According to DFT (PBEsol), Al3PAs2 in Imm2 (-1.5% uniaxial strain parallel to [010]) has an a of 3.969 Å, a unit-cell parameter b of 11.72 Å, a unit-cell parameter c of 5.649 Å, a calculated density of 3.308 g/cc, an average distance from each atom to its closest neighbor of 2.395 Å and a minimum first-shell distance around P of 2.363 Å.
At the MACE-MPA-0 (machine-learned potential) level, Ta2LuLaO8 in C2 shows a lowest zone-center optical phonon frequency (negative if imaginary) of 86.78 cm-1.
At the AM05 level, In3Sn in I4/mmm (remark: doubtful: it includes the strain energy of another functional's geometry) shows a formation enthalpy of 0.00 eV/atom.
According to r2SCAN meta-GGA, Al2Ga2SbPAs2 in Aem2 (biaxial ε_∥ = -4.5%, (010) plane) has a first-shell Ga bond distance (max.) of 2.541 Å and a lattice strain perpendicular to the (010) planes of 3.092 %.
At the DFT (PBEsol) level, Cr2Nb3N5 in C2/m shows a D(E) averaged from about 0.2 eV below to about 0.2 eV above E_F of 0.463 states/eV per atom, a near-E_F spin polarization of 22.52 % and a largest local spin magnetic moment μ_spin of 2.732 Bohr magnetons.
At the DFT (PBE) level, Rh2LaGe2 in I4/mmm shows a D(E) averaged from about 0.2 eV below to about 0.2 eV above E_F of 0.538 states/eV per atom.
According to vdW-DF, Sr2ZrHfO6 in Amm2 (remark: doubtful: it includes the strain energy of another functional's geometry) has a formation enthalpy of -3.56 eV/atom.
According to DFT-LDA, TaPtSe4 in P2/m has a cell volume per atom of 21.3 Å³ per atom.
At the PET-OMAD-S (machine-learned potential) level, Pb3ZrSn2O9 in Pmm2 (-0.5% biaxial strain in the (001) plane) shows a cell volume per atom of 13.9 Å³ per atom.
According to DFT (PBEsol), Sn2LaKO6 in P4/mmm has a calculated bandgap of 1.46 eV.
At the GW (G₀W₀@PBE) level, VInO4 in Cmmm shows a calculated lowest direct band-gap energy E_dir of 1.486 eV.
At the DFT (PBEsol) level, ordered Ta0.5Nb0.5N in P-6 (+1% uniaxial strain parallel to [0001]) shows an average strain perpendicular to the loading direction of -0.228 %.
According to PET-OMat-S (machine-learned potential), GaBAs2 in P-6m2 (remark: doubtful: it includes the strain energy of another functional's geometry) has a formation enthalpy of 0.67 eV/atom.
According to PET-MAD-S 1.6 (machine-learned potential), W2InNaO8 in I-4 has a single-crystal elastic constant C44 of 16.07 GPa, a VRH Poisson's ratio of 0.396, a polycrystalline longitudinal sound velocity of 4.170 km s⁻¹, a shear sound speed (polycrystalline) of 1.729 km s⁻¹ and an elastic Debye temperature θ_D of 254.6 K.
At the DFT (PBE) level, cubic LaAlO3 in Pm-3m shows a structural energy difference relative to the R-3c form of 6.95 meV/atom.
At the optB88-vdW level, WP in P-6m2 shows a D(E) averaged from about 0.2 eV below to about 0.2 eV above E_F of 0.407 states/eV per atom and an average Fermi velocity of 6.440 10⁵ m/s.
At the MACE-MPA-0 (machine-learned potential) level, In5N2P3 in Imm2 shows a cell volume per atom of 21.7 Å³ per atom.
At the DFT-LDA level, HfTi2 in C2/m (-2.4% uniaxial strain along [001]) shows a calculated bandgap of 0.00 eV.
When Fe (Im-3m) is measured, the volume is 11.64 Å³/atom (10 K, diffraction). At the EAM (force field) level, Fe in Fm-3m shows a cell volume per atom of 11.9 Å³ per atom.
Experimentally, SnO2 (Pa-3) has a bulk modulus of 307 GPa (powder, diamond-anvil X-ray diffraction). At the DFT (PBE) level, pyrite-type SnO2 in Pa-3 shows a bulk modulus K of 190 GPa.
At the DFT (PBEsol) level, Ga3P2As in Imm2 (constrained to the In3P2As lattice) shows an average distance from each atom to its closest neighbor of 2.550 Å and a Ga-site bond length averaged over the 4 nearest neighbours of 2.576 Å.
At the rev-vdW-DF2 level, Cd2Zn3S4Se in R3m shows a formation enthalpy of -0.78 eV/atom.
At the DFT (PBEsol) level, Ni5PtCo3Fe3 in Pm (+2.4% axial strain along [001] at fixed cross-section) shows a calculated bandgap of 0.00 eV.
According to DFT (PBE), Ni6PtMn in P4/mmm has a formation enthalpy of -0.06 eV/atom.